At the MACE-MPA-0 (machine-learned potential) level, monoclinic In$_2$GeSiO$_7$ (Cm) (+0.75% (100) biaxial strain) shows a mean atomic volume of 13.0 Å³ per atom.
According to rSCAN, coloradoite (HgTe) has a mean atomic volume of 35.7 Å³ per atom. Experimentally, HgTe (F-43m) has a volume of 34.01 Å³/atom (diffraction).
According to PET-OMAD-S (machine-learned potential), cubic AuCd$_3$ (Pm$\bar{3}$m) has a mean atomic volume of 19.1 Å³ per atom. In the lab, AuCd3 (P63cm) shows a volume of 20.38 Å³/atom (diffraction).
At the PBE level, Hg4S2SeTe (R3m) shows a mean atomic volume of 30.3 Å³ per atom.
At the PET-OMAD-S (machine-learned potential) level, tetragonal LaSiGeTaO$_8$ (I$\bar{4}$m2) (-0.75% (100) biaxial strain) shows a mean atomic volume of 12.2 Å³ per atom.
At the r²SCAN level, cubic WRu$_2$ (Fd$\bar{3}$m) shows a mean atomic volume of 14.6 Å³ per atom.
At the MACE-MPA-0 (machine-learned potential) level, monoclinic Ge$_2$SiN$_4$ (Cc) shows a mean atomic volume of 11.1 Å³ per atom.
According to SevenNet-l3i5 (machine-learned potential), Pb2ZrTiO6 (P4/mmm) (started as Pmmm) has a mean atomic volume of 13.8 Å³ per atom.
At the PBE level, rhombohedral Mn$_2$Ni$_4$InSb (R$\bar{3}$m) (+0.5% (0001) biaxial strain) shows a mean atomic volume of 14.0 Å³ per atom.
According to PBE, sinoite (Si$_2$N$_2$O) (+2.4% (010) biaxial strain) has a mean atomic volume of 12.6 Å³ per atom. As measured, unstrained Si2N2O (Cmc21) has a volume of 11.76 Å³/atom (diffraction).
According to MACE-MPA-0+D3(BJ) (machine-learned potential), trigonal GaAlN$_2$ (P3m1) (+1.2% (0001) biaxial strain) has a mean atomic volume of 11.1 Å³ per atom.
According to PET-MAD-S 1.6 (machine-learned potential), TlF (Pm-3m) has a mean atomic volume of 18.9 Å³ per atom. As measured, TlF (Pma2) has a volume of 21.63 Å³/atom (diffraction).
At the r²SCAN level, hexagonal CaFCl (P6$_3$/mmc) shows a mean atomic volume of 18.1 Å³ per atom. Measurements on CaFCl (P4/nmm) find a volume of 17.23 Å³/atom (diffraction).
At the PBEsol level, tetragonal TlAlBi$_2$ (P4/mmm) shows a mean atomic volume of 27.3 Å³ per atom.
According to EAM (force field), tetragonal CoNiAl$_2$ (P4/mmm) (at a pressure of 6 GPa) has a mean atomic volume of 11.2 Å³ per atom.
According to PBE, orthorhombic Ni$_2$CuSn (Amm2) has a mean atomic volume of 13.4 Å³ per atom. Experiment gives Ni2CuSn (Fm-3m) a volume of 13.05 Å³/atom (diffraction).